1. Heusler TiFe2Sn (Fm-3m), Sb substituting for Sn, 1 in 8: PBEsol a 5.958 Å, mean dopant-site bond length (CN = 8) 2.561 Å, relative change in volume per atom -0.031 %
2. Al2CoCu (#31): PBEsol a 4.123 Å, b 4.709 Å, lattice parameter c 5.014 Å, mass density 6.019 g cm⁻³, average distance from each atom to its closest neighbor 2.458 Å, shortest nearest-neighbor distance 2.447 Å
3. gallium phosphide: PBEsol a 5.444 Å, mass density 4.146 g cm⁻³, average distance from each atom to its closest neighbor 2.357 Å, mean nearest-neighbour (NN) distance of gallium for a coordination number of 4 2.357 Å; vs experiment: a = 5.45 Å (cubic, 298 K), density = 4.1297 g/cm³ (single crystal, 300 K)
4. Ti4CN3 (R-3m): r²SCAN a 3.013 Å, lattice parameter c 29.56 Å
5. InSc3O6 (R3): PBEsol a 5.364 Å, lattice parameter c 14.31 Å, mass density 4.830 g cm⁻³, average distance from each atom to its closest neighbor 2.067 Å, mean nearest-neighbour (NN) distance of scandium for a coordination number of 6 2.125 Å
6. Zr2AlC MAX phase (P63/mmc), Cl substituting for C, 1 in 8: PBEsol a 3.315 Å, lattice parameter c 14.45 Å, mean dopant-site bond length (CN = 6) 2.435 Å, relative change in volume per atom 0.959 %
7. MoNiP (P-62m): PBEsol a 5.794 Å, lattice parameter c 3.708 Å; vs experiment: a = 5.858, c = 3.668 Å (Fe2P type, 298 K, powder X-ray diffraction)
8. AlGaIn2O6 (#187), Pb replacing Al, 1 in 4: PBEsol a 3.341 Å, lattice parameter c 12.13 Å, mean dopant-site bond length (CN = 5) 2.173 Å, relative change in volume per atom 4.205 %
9. GaAl3In2N6 (P3m1), Cd substituting for Ga, 1 in 4: PBE a 3.294 Å, lattice parameter c 16.23 Å, mean dopant-site bond length (CN = 4) 2.205 Å, relative change in volume per atom 1.272 %
10. CHfW (#156): PBE a 3.122 Å, lattice parameter c 5.030 Å, mass density 14.65 g cm⁻³, average distance from each atom to its closest neighbor 2.191 Å, shortest nearest-neighbor distance 2.159 Å
11. GeSiN2O (Cm), Sb substituting for Si, 1 in 6: PBEsol a 5.661 Å, b 9.352 Å, lattice parameter c 5.040 Å, mean dopant-site bond length (CN = 4) 2.042 Å, relative change in volume per atom 3.964 %
12. ordered In0.875Ga0.125Se (#6): PBE+D3(BJ) a 6.930 Å, b 3.996 Å, lattice parameter c 16.68 Å, cell angle beta (conventional cell) 90.16 deg
13. ferroelectric LiTaO3 (R3c): PBEsol a 5.140 Å, lattice parameter c 13.77 Å, mass density 7.460 g cm⁻³, average distance from each atom to its closest neighbor 1.940 Å, shortest nearest-neighbor distance 1.915 Å; vs experiment: a = 5.151, c = 13.773 Å (single crystal, 298 K, near-stoichiometric composition), density = 7.454 g/cm³ (R3c)
14. Ga3PAs2 (Cm), N substituting for P, 1 in 6: PBE a 6.869 Å, b 11.90 Å, lattice parameter c 6.865 Å, mean dopant-site bond length (CN = 4) 2.087 Å, relative change in volume per atom -2.842 %
15. langasite-type Ba3O14P2TeZn3: PBE a 8.625 Å, lattice parameter c 5.352 Å; vs experiment: a = 8.474, c = 5.282 Å (293 K, diffraction)
16. CoRh (#187), Ni replacing Co, 1 in 18: PBEsol a 2.620 Å, lattice parameter c 4.137 Å, mean dopant-site bond length (CN = 12) 2.594 Å, relative change in volume per atom 0.124 %